First-principles data

DFT (r2SCAN) run on CaIn2Sn (space group P4/mmm) finished: average volume per atom = 26.2 Å3/atom
PET-OMat-S (machine-learned potential) run on La2NiVO6 (space group P4/mmm) finished: average volume per atom = 12.1 Å3/atom
PET-OMat-S (machine-learned potential) run on cubic CdF2 finished: average volume per atom = 13.8 Å3/atom; vs observed: volume = 13.03 Å³/atom (diffraction)
PET-MAD-S 1.6 (machine-learned potential) run on Hf4TiC2N3 (space group R3m), uniaxially strained by -1.5% along [0001] finished: average volume per atom = 11.5 Å3/atom
DFT-LDA run on B1 NbC finished: average volume per atom = 10.7 Å3/atom; vs observed: volume = 11.16 Å³/atom (diffraction)
PET-MAD-S 1.6+D3(BJ) (machine-learned potential) run on Al4TeSe2S (space group P3m1) finished: average volume per atom = 25.4 Å3/atom
DFT (PBEsol) run on Y2ScInN4 (space group R3m), biaxially strained by -3% in the (0001) plane finished: average volume per atom = 12.5 Å3/atom
PET-OMAD-S (machine-learned potential) run on Ba2ScVN4 (space group P4mm), -3.6% biaxial strain in the (100) plane finished: average volume per atom = 15.3 Å3/atom
DFT (PBE) run on LiFePO4 (space group Fdd2), ferromagnetic (001) planes stacked antiferromagnetically finished: average volume per atom = 10.7 Å3/atom; vs observed: LiFePO4 (Pnma): volume = 10.41 Å³/atom (293 K, diffraction)
optB88-vdW run on CuBiH4 (space group Cmmm), external pressure of 8 GPa finished: average volume per atom = 10.2 Å3/atom
PET-OMat-S (machine-learned potential) run on fluorite-type Al2Cu (space group Fm-3m) finished: average volume per atom = 16.0 Å3/atom; vs observed: Al2Cu (I4/mcm): volume = 14.96 Å³/atom (diffraction)
DFT (PBE) run on Y4V16B3C (space group P-6m2) finished: average volume per atom = 15.0 Å3/atom
PET-OMAD-S (machine-learned potential) run on NbP (space group P63/mmc) (remark: doubtful: it relaxed to a cell whose proportions differ from the given one's by over 8%) finished: average volume per atom = 16.0 Å3/atom
revPBE run on Zr3Cu (space group Pm-3m), -1% uniaxial strain along [111] finished: average volume per atom = 20.4 Å3/atom
DFT (PBEsol) run on SnSi7 (space group P3m1), biaxially strained by +2% in the (0001) plane finished: average volume per atom = 22.3 Å3/atom
PBE+rVV10L run on InAlAsSb (space group P3m1), biaxially strained by +1.5% in the (10-10) plane finished: average volume per atom = 30.0 Å3/atom